First-principles data

hexagonal PCl3 (space group P6_3)
functional: GLLB-SC
computed smallest direct gap: 6.391 eV

trigonal Tl2As2SnS6 (space group P-3), -1.2% biaxial strain parallel to (0001)
functional: DFT (PBE)
computed smallest direct gap: 1.262 eV
measured: unstrained Tl2As2SnS6 (P-3): band gap = 1.68 eV (powder, diffuse reflectance)